r2SCAN+rVV10 run on mercuric fluoride (space group P42/mnm) finished: computed smallest direct gap = 1.984 eV
DFT (PBE) run on BaS2 (space group I4/mmm) finished: computed smallest direct gap = 1.665 eV
DFT-LDA run on SnSiO4 (space group P-421m) finished: computed smallest direct gap = 2.267 eV
HSE06 hybrid DFT run on TiSiC2 (space group P63mc) finished: computed smallest direct gap = 1.885 eV
PBE+D4 run on InAlAsSb (space group Pmm2), -3% biaxial strain in the (100) plane finished: computed smallest direct gap = 0.164 eV
HSE06 hybrid DFT run on zinc-blende SiSn finished: computed smallest direct gap = 1.417 eV
PBE+D3 run on Sn2GeSiO8 (space group P2/m) finished: computed smallest direct gap = 0.929 eV
DFT (PBEsol) run on TaRuCN (space group R3m) finished: computed smallest direct gap = 0.462 eV
DFT-LDA run on silicon carbide (space group P-6m2) finished: computed smallest direct gap = 1.772 eV [measured: SiC (cubic, F-43m): smallest direct gap = 6.0 eV (300 K)]
r2SCAN meta-GGA run on thallium bismuth sulfide (space group R-3m), at 1 GPa finished: computed smallest direct gap = 0.647 eV [measured: TlBiS2 (R-3m) at ambient pressure: band gap = 0.4 eV]
DFT-LDA run on indium gallium aluminum arsenide InGa2AlAs4 (space group Pm) finished: computed smallest direct gap = 0.182 eV
HSE06 hybrid DFT run on strontium zirconium titanium oxide Sr2ZrTiO6 (space group P4/mmm) finished: computed smallest direct gap = 3.982 eV
GFN1-xTB (tight binding) run on B3P2As (space group I-4m2) finished: computed smallest direct gap = 1.974 eV
GW (G0W0@PBE) run on lanthanum yttrium oxide (space group P3m1) finished: computed smallest direct gap = 5.940 eV
HSEsol run on Zn2SeTe (space group P-4m2) finished: computed smallest direct gap = 1.866 eV [measured: ZnSe0.5Te0.5 (alloy, F-43m): band gap = 2.12 eV]
HSE06@PBE run on lead gallium tantalum nitride Pb2GaTaN4 (space group P4mm), at 6 GPa finished: computed smallest direct gap = 1.291 eV
HSE06 hybrid DFT run on rutile titanium dioxide, +1% uniaxial strain along [001] finished: computed smallest direct gap = 3.370 eV [measured: unstrained TiO2 (rutile, P42/mnm): smallest direct gap = 3.2 eV]
DFT (PBE) run on Zr3Ge3N8 (space group Imm2) finished: computed smallest direct gap = 1.094 eV
GW (G0W0@PBE) run on γ-copper(I) chloride finished: computed smallest direct gap = 1.599 eV [measured: band gap = 3.4 eV (0 K)]
DFT (PBEsol) run on gallium aluminum oxide GaAlO3 (space group Cm), +2% biaxial strain in the (001) plane, other dimensions held finished: computed smallest direct gap = 2.937 eV [measured: GaAlO3 (alloy, R-3c): band gap = 6.45 eV (film, XPS energy-loss onset)]
HSE06 hybrid DFT run on Pb5SeTe4 (space group I4/mmm) finished: computed smallest direct gap = 0.775 eV
GFN1-xTB (tight binding) run on AlB4N3P2 (space group Cm) finished: computed smallest direct gap = 1.293 eV
HSE06@PBE run on CsLi3S2 (space group P-3m1), +2% biaxial strain in the (0001) plane finished: computed smallest direct gap = 3.769 eV
DFT (PBE) run on yttrium aluminum nitride YAlN2 (space group R-3m) finished: computed smallest direct gap = 2.129 eV